* 4H-SnS2 [P63mc], +4.5% biaxial strain in the (0001) plane, other dimensions held: mTASK calculated direct band gap 2.422 eV [measured: unstrained SnS2 (P-3m1): smallest direct gap 2.88 eV (optical measurement)]